Simulation summary

We ran PET-OMat-S+D3(BJ) (machine-learned potential) on AlB4N5 [No. 160] ((0001)-plane biaxial strain: +1%) and found that its volume is 6.9 Å3/atom.

As measured, Zn2GeO4 (R-3) has a volume of 13.41 Å³/atom (diffraction). We ran PBEsol on Zn2GeO4 [Cmc21] and found that its volume is 9.6 Å3/atom.

When HfIrCu [No. 63] ((010)-plane biaxial strain: -0.75%) is calculated with PBEsol, the volume is 15.7 Å3/atom.

We ran HSE06 on Sc2SbBi [No. 194] ((0001)-plane biaxial strain: +0.5%) and found that its volume is 26.5 Å3/atom.

We ran PBEsol on MgPd2Ga [No. 194] and found that its volume is 16.3 Å3/atom.

When CaNiN (P42/mmc) is measured, the volume is 14.98 Å³/atom (diffraction). When CaNiN (calcium nickel nitride) [No. 131] is calculated with SevenNet-0 (machine-learned potential), the volume is 14.9 Å3/atom.

We ran GFN1-xTB (tight binding) on ordered Si0.125Ge0.875 [No. 115] and found that its volume is 24.1 Å3/atom.

When Mo3S3Se2Te [No. 156] (+0.8% uniaxial deformation along [1-100]) is calculated with r2SCAN+D3(BJ), the volume is 19.9 Å3/atom.

In experiments on ZnO (P63mc), the volume is 11.90 Å³/atom (298 K, diffraction). When ZnO (zinc(II) oxide) [No. 160] is calculated with N12, the volume is 11.8 Å3/atom.

When ordered MnCo2Al1.5In1.5 [No. 139] is calculated with MACE-MPA-0 (machine-learned potential), the volume is 14.2 Å3/atom.

We ran PET-MAD-S 1.6 (machine-learned potential) on niobium gallium carbide MAX phase ((11-20)-plane biaxial strain: +1.2%) and found that its volume is 14.7 Å3/atom.

When HgGa4Sb4Te [R3m] (-1% uniaxial strain along [11-20]) is calculated with PET-OMat-S (machine-learned potential), the volume is 31.1 Å3/atom.